1. LuNbN₂ (P6₃/mmc): r²SCAN reciprocal of the direction-averaged inverse hole effective mass 0.071 mₑ, Hill-averaged shear modulus GH 185.4 GPa, Hill Young's modulus EH 449.5 GPa, C11 495.4 GPa, C12 145.9 GPa
2. Cs₂LuScS₄ (R3̄m): PBEsol reciprocal of the direction-averaged inverse hole effective mass 0.512 mₑ, Hill-averaged shear modulus GH 30.41 GPa, Hill Young's modulus EH 75.59 GPa, C11 88.85 GPa, C12 24.76 GPa
3. WZ InP, shear strain of +0.75% between the [0001] and [11̄00] directions: r2SCAN+D3(BJ) reciprocal of the direction-averaged inverse hole effective mass 0.207 mₑ; vs measured: InP (P63mc): hole mass = 0.81 m_e (nanostructure, along c, magneto-photoluminescence up to 29 T)
4. Ag₂SiS₃ (Cc): PBEsol (remark: doubtful) reciprocal of the direction-averaged inverse hole effective mass 0.768 mₑ
5. BP (P6₃/mmc): GFN1-xTB (tight binding) reciprocal of the direction-averaged inverse hole effective mass 0.506 mₑ
6. InSH (Pm): SCAN+rVV10 reciprocal of the direction-averaged inverse hole effective mass 2.481 mₑ
7. Rb₃K₂LiBi₂ (R3̄m): PBEsol (remark: doubtful: the gap is so narrow that the bands may be inverted) reciprocal of the direction-averaged inverse hole effective mass 1.044 mₑ
8. C₁₄H₁₄PtO₁₆ (P1̄): vdW-DF (remark: doubtful) reciprocal of the direction-averaged inverse hole effective mass 6.401 mₑ
9. In₂Al₄As₅Sb (P3m1), (0001)-plane biaxial strain: +1%: PBEsol reciprocal of the direction-averaged inverse hole effective mass 0.190 mₑ, strain-induced change in total energy 2.092 meV atom⁻¹, mean biaxial stress (tension positive) 1.307 GPa
10. MgCdZn4Te6 (P3m1): PBEsol reciprocal of the direction-averaged inverse hole effective mass 0.291 mₑ
11. B₂S₂O₉ (C2): MS1 (remark: doubtful) reciprocal of the direction-averaged inverse hole effective mass 3.018 mₑ
12. ScGaN2 (P3m1): PBEsol reciprocal of the direction-averaged inverse hole effective mass 2.376 mₑ
13. CuFeBr2I2 (P1), +2% biaxial strain in the (001) plane, other dimensions held: r2SCAN+rVV10 (remark: doubtful) reciprocal of the direction-averaged inverse hole effective mass 1.758 mₑ
14. In2HfBr2I4 (C2/m): HSE06 (remark: doubtful) reciprocal of the direction-averaged inverse hole effective mass 0.816 mₑ
15. ordered InSe₀.₅S₀.₅ (P2₁/m): rev-vdW-DF2 reciprocal of the direction-averaged inverse hole effective mass 0.139 mₑ, Hill-averaged shear modulus GH 13.87 GPa, Hill Young's modulus EH 35.45 GPa, VRH Poisson's ratio 0.278
16. LiO₄Cl (P4₂/nmc): PBEsol (remark: doubtful) reciprocal of the direction-averaged inverse hole effective mass 2.586 mₑ
17. MgLaLuO₄ (Aem2), at a pressure of 6 GPa: r²SCAN (remark: doubtful) reciprocal of the direction-averaged inverse hole effective mass 1.807 mₑ
18. NbI5 (P-1), at 2 GPa: r2SCAN+D3(BJ) reciprocal of the direction-averaged inverse hole effective mass 0.536 mₑ
19. MgHg₂ZnTe₄ (P4̄m2): r²SCAN reciprocal of the direction-averaged inverse hole effective mass 0.162 mₑ
20. KAsS₃ (Immm): mBJ (remark: doubtful) reciprocal of the direction-averaged inverse hole effective mass 1.434 mₑ
21. C₂CdN₂ (P4₂/mnm): r2SCAN+D3(BJ) reciprocal of the direction-averaged inverse hole effective mass 1.075 mₑ
22. Cu₄P₃S₄ (P1̄): r²SCAN reciprocal of the direction-averaged inverse hole effective mass 1.345 mₑ
23. InAl₃B₂N₆ (P3m1), at a pressure of 10 GPa: PBEsol reciprocal of the direction-averaged inverse hole effective mass 0.990 mₑ
24. NaLi₂AcSb₂ (P3̄m1): r²SCAN reciprocal of the direction-averaged inverse hole effective mass 0.287 mₑ